Simulation summary

We ran SOGGA on wurtzite cadmium oxide in P6$_{3}$mc, #186 (uniaxial strain ∥ [1$\bar{1}$00]: +1%) and found that its mean atomic volume is 16.2 Å³/atom. Measurements on unstrained CdO (Fm-3m) find a volume of 12.95 Å³/atom (diffraction). When BaCo$_{2}$Ge$_{2}$ in I4/mmm, #139 is calculated with HSEsol, the mean atomic volume is 18.7 Å³/atom. We ran LDA on V$_{4}$Si$_{3}$Ge in R3, #146 and found that its mean atomic volume is 12.9 Å³/atom. When Ta2W2Ag in I4/mmm is calculated with GGA-PBEsol, the mean atomic volume is 16.8 Å³/atom. We ran PET-OMat-S+D3(BJ) (machine-learned potential) on Bi$_{3}$AsS$_{3}$Te$_{3}$ in Pm, #6 and found that its mean atomic volume is 28.1 Å³/atom. We ran GGA-PBEsol on monoclinic Ag2In2SeSTe2 in C2 and found that its mean atomic volume is 29.0 Å³/atom. When ScHBr$_{2}$ in P6$_{3}$/mmc, #194 is calculated with r2SCAN+D3(BJ), the mean atomic volume is 19.3 Å³/atom. We ran HSE06 on Co$_{2}$Al$_{2}$Si in P$\bar{3}$m1, #164 and found that its mean atomic volume is 12.5 Å³/atom. When In2Te in R-3m (at 2 GPa) is calculated with MACE-MPA-0 (machine-learned potential), the mean atomic volume is 30.2 Å³/atom. When CsRbTe$_{2}$ in Pmc2$_{1}$, #26 (+2% (001) biaxial strain) is calculated with GGA-PBEsol, the mean atomic volume is 41.1 Å³/atom. We ran GFN1-xTB (tight binding) on B1 indium arsenide (uniaxial strain ∥ [110]: -1.5%) and found that its mean atomic volume is 19.5 Å³/atom. Measurements on unstrained InAs (F-43m) find a volume of 27.79 Å³/atom (diffraction). When I$_{8}$BrCl$_{3}$ in P1, #1 is calculated with PET-OMAD-S+D3(BJ) (machine-learned potential), the mean atomic volume is 34.6 Å³/atom. We ran r²SCAN on Cd$_{2}$HgZn$_{3}$Te$_{6}$ in P3m1, #156 and found that its mean atomic volume is 31.9 Å³/atom. When CsSnAlF6 in P1 is calculated with GGA-PBEsol, the mean atomic volume is 17.6 Å³/atom. When BaCu$_{2}$Si in P6$_{3}$/mmc, #194 is calculated with GGA-PBEsol, the mean atomic volume is 20.6 Å³/atom. We ran SevenNet-0 (machine-learned potential) on HfSnO$_{4}$ in Cmmm, #65 (-0.5% (001) biaxial strain) and found that its mean atomic volume is 12.6 Å³/atom. When CdZn$_{4}$S$_{3}$Se$_{2}$ in R3m, #160 is calculated with LDA, the mean atomic volume is 21.0 Å³/atom. When In$_{2}$Al$_{3}$As$_{5}$ in R$\bar{3}$m, #166 is calculated with MACE-MPA-0 (machine-learned potential), the mean atomic volume is 20.4 Å³/atom. When In4NAs2P in P3m1 is calculated with PET-MAD-S 1.6 (machine-learned potential), the mean atomic volume is 24.2 Å³/atom. When LaCu$_{2}$Zn$_{2}$ in I4/mmm, #139 (+2% (110) biaxial strain) is calculated with AM05, the mean atomic volume is 17.8 Å³/atom. When In$_{2}$Ga$_{3}$BSb$_{6}$ in Pmm2, #25 is calculated with PET-MAD-S 1.6 (machine-learned potential), the mean atomic volume is 28.7 Å³/atom. We ran HSEsol+SOC on TaNbRu$_{3}$ in Cmcm, #63 and found that its mean atomic volume is 15.2 Å³/atom. We ran LAK on Ta$_{2}$Cu$_{2}$Si$_{2}$AsP in P4mm, #99 and found that its mean atomic volume is 14.9 Å³/atom. When In3GaN2Sb2 in Cm is calculated with HSE12s, the mean atomic volume is 22.0 Å³/atom. When YCo2P2 in I4/mmm (-1.6% biaxial strain in the (100) plane) is calculated with GGA-PBEsol, the mean atomic volume is 13.1 Å³/atom. When LiMgBN$_{2}$ in I$\bar{4}$m2, #119 is calculated with BLYP, the mean atomic volume is 13.0 Å³/atom. When MgCuPtAl in F$\bar{4}$3m, #216 is calculated with r²SCAN, the mean atomic volume is 14.4 Å³/atom. We ran HSE06 on Ba$_{2}$Ca$_{2}$SiGeO$_{8}$ in Pm, #6 and found that its mean atomic volume is 15.8 Å³/atom. We ran PET-OMAD-S (machine-learned potential) on SrLaAgSe$_{3}$ in Cmcm, #63 and found that its mean atomic volume is 26.6 Å³/atom. We ran r²SCAN on Sn$_{2}$GeSi$_{5}$ in P$\bar{4}$2m, #111 (uniaxial strain ∥ [110]: +3%) and found that its mean atomic volume is 24.2 Å³/atom. We ran PET-OMAD-S (machine-learned potential) on BeAu2Br4 in I-42m and found that its mean atomic volume is 27.7 Å³/atom. We ran MACE-MPA-0 (machine-learned potential) on PbFeO$_{3}$ in Pm$\bar{3}$m, #221 and found that its mean atomic volume is 12.4 Å³/atom.